Calculated properties

[MACE-MPA-0 (machine-learned potential)] AuAg (space group R-3m): mean atomic volume = 18.0 Å^3/atom
[GFN1-xTB (tight binding)] Pb8TeSSe6 (space group P2/m): mean atomic volume = 26.1 Å^3/atom
[DFT (LDA)] ScBSe3 (space group I-4m2): mean atomic volume = 19.4 Å^3/atom
[rigid-ion Morse (force field)] ordered BaZr0.5Ti0.5O3 (space group P4/mmm): mean atomic volume = 13.8 Å^3/atom
[DFT-PBE] CuFeOSe (space group P3m1) (remark: not the ground state): mean atomic volume = 15.7 Å^3/atom
[MACE-MPA-0 (machine-learned potential)] FeNi4 (space group C2/m): mean atomic volume = 11.1 Å^3/atom
[rev-vdW-DF2] ordered PtS0.5Se1.5 (space group Pm): mean atomic volume = 20.0 Å^3/atom
[DFT-PBE] GeAlAsSe (space group P4/mmm): mean atomic volume = 20.3 Å^3/atom
[DFT-PBE] TaSiC2 (space group P3m1): mean atomic volume = 12.5 Å^3/atom
[DFT-PBE] VCoSi (space group F-43m): mean atomic volume = 13.3 Å^3/atom [measured: VCoSi (Pnma): volume 12.23 Å³/atom (293 K, diffraction)]
[MEAM (force field)] CSi3 (space group P3m1): mean atomic volume = 15.2 Å^3/atom
[DFT-PBEsol] ordered Cd0.25Zn0.75O (space group Pm): mean atomic volume = 12.9 Å^3/atom
[SevenNet-0 (machine-learned potential)] NaNCO (space group R3m): mean atomic volume = 14.7 Å^3/atom [measured: volume 13.93 Å³/atom (diffraction)]
[PET-OMat-S (machine-learned potential)] wurtzite InN (space group P6_3mc): mean atomic volume = 16.1 Å^3/atom [measured: volume 15.39 Å³/atom (diffraction)]
[DFT (LDA)] Sr2TiSnO6 (space group Fm-3m): mean atomic volume = 12.3 Å^3/atom
[DFT-PBEsol] chalcopyrite CdSnAs2: mean atomic volume = 28.0 Å^3/atom